Computed values

compound  space group  system  measured  functional  remark  result
face-centered cubic Pt  -  (001)-plane biaxial strain: +1.6%  -  DFT (PBEsol)  -  N(E) within ~0.2 eV of E$_{F}$ 1.794 states/eV per atom; average Fermi velocity 4.247 10⁵ m/s; strain energy 5.432 meV atom⁻¹; mean in-plane stress (negative in compression) 3.485 GPa
CuSnO$_{2}$  P4mm  -  -  rev-vdW-DF2  doubtful: two programs disagree under rev-vdW-DF2  N(E) within ~0.2 eV of E$_{F}$ 0.434 states/eV per atom; average Fermi velocity 3.280 10⁵ m/s
B3 AlSb  -  at 3 GPa  AlSb (cubic, F-43m) at ambient pressure: density = 4.26 g/cm³ (298 K); AlSb (zincblende, F-43m) at ambient pressure: a = 6.13 Å (293 K)  r2SCAN meta-GGA  -  a 6.073 angstrom; calculated density 4.411 g/cm^3; mean NN distance 2.630 angstrom; minimum first-shell distance around Sb 2.630 angstrom; longest Sb bond length in the first coordination shell 2.630 angstrom; volume change -4.688 %
Te-I  -  uniaxially strained by +1.6% along [11$\bar{2}$0]  unstrained Te (P3121): volume = 33.94 Å³/atom (diffraction)  PET-OMAD-S+D3(BJ) (machine-learned potential)  doubtful  V/N 29.6 Å³ per atom
tetragonal PbTiO$_{3}$  -  at 10 GPa  -  mBJ  -  calculated bandgap energy 2.04 eV
ScInGaN3  I4mm  -  -  DFT (PBE)  -  a 3.220 angstrom; lattice constant c 13.38 angstrom; calculated density 6.501 g/cm^3; mean NN distance 2.134 angstrom
WP  Fm$\bar{3}$m  at 2.5 GPa  -  RPBE  doubtful: it includes the strain energy of another functional's geometry  relative enthalpy ΔH (vs. WC-type) 804.1 meV atom⁻¹
YAlSi  Cmcm  -  -  SevenNet-l3i5 (machine-learned potential)  -  ΔE$_{f}$ -0.64 eV atom⁻¹
Fe$_{2}$Co$_{21}$B$_{6}$  Fm$\bar{3}$m  -  -  rSCAN  -  V/N 9.6 Å³ per atom
TiNiIn  Amm2  -  -  SCAN  -  magnetization M 0.35 μB/atom
PdCoSi$_{2}$  Pmc2$_{1}$  -  -  DFT (PBE)  -  calculated density 6.918 g/cm^3; mean NN distance 2.320 angstrom; a 3.258 angstrom; cell length b 6.063 angstrom; lattice constant c 5.383 angstrom; average of the 10 shortest interatomic distances from the Co site 2.522 angstrom
WMoCuAl$_{5}$  P4/mmm  (110)-plane biaxial strain: -3%  -  EAM (force field)  -  V/N 15.6 Å³ per atom
fluorite-type SiO$_{2}$  Fm$\bar{3}$m  -  -  DFT-LDA  -  ΔE (vs. C2221 phase) 950.7 meV atom⁻¹
Ti2N2O  Cmc21  -  -  DFT (PBE)  -  calculated density 2.780 g/cm^3; mean NN distance 1.859 angstrom; a 10.09 angstrom; cell length b 6.052 angstrom; lattice constant c 5.466 angstrom; average of the 4 shortest interatomic distances from the Ti site 1.895 angstrom
AlPt  R$\bar{3}$m  -  -  DFT (PBE)  -  V/N 15.1 Å³ per atom
FeCo$_{4}$  I4/mmm  uniaxially strained by +1% along [100]  -  DFT (PBEsol)  -  N(E) within ~0.2 eV of E$_{F}$ 0.976 states/eV per atom; spin polarisation of the electronic states near the Fermi level -60.09 %; largest on-site spin moment 2.447 μ_B; strain energy 0.972 meV atom⁻¹; uniaxial stress (tension positive) 2.808 GPa
LiPbTiH$_{6}$  F$\bar{4}$3m  -  -  DFT (PBE)  -  magnetization M 0.06 μB/atom
rhombohedral LaAlO$_{3}$  -  -  -  DFT (PBE)  -  electron band mass 0.85 m_e
Sn$_{3}$SeO$_{6}$  P$\bar{1}$  (001)-plane biaxial strain: +1.6%  -  rev-vdW-DF2  -  electron band mass 0.63 m_e
V$_{3}$NbC$_{4}$  Cmmm  using the Ta$_{3}$NbC$_{4}$ cell parameters  -  r2SCAN+rVV10  -  N(E) within ~0.2 eV of E$_{F}$ 0.615 states/eV per atom
Ni4SiGe3  Pm  +2.4% shear strain between [001] and [100]  -  PET-OMat-S (machine-learned potential)  -  strain energy 2.426 meV atom⁻¹; shear stress σ$_{s}$ 2.459 GPa
Ru$_{3}$Co$_{2}$Ni$_{3}$  P$\bar{4}$m2  using the Fe$_{3}$Co$_{2}$Ni$_{3}$ cell parameters  -  DFT (PBEsol)  -  magnetization M 0.32 μB/atom
Sn$_{5}$O$_{6}$  P2$_{1}$/c  uniaxially strained by +3.6% along [001]  -  rev-vdW-DF2  -  electron band mass 0.66 m_e
CuF2  P42/mnm  -  CuF2 (monoclinic distorted rutile, P21/c): ordered moment = 0.75 μB (for Cu, neutron powder diffraction)  r2SCAN+D3(BJ)-ATM  -  N(E) within ~0.2 eV of E$_{F}$ 0.427 states/eV per atom; spin polarisation of the electronic states near the Fermi level -100 %; largest on-site spin moment 0.771 μ_B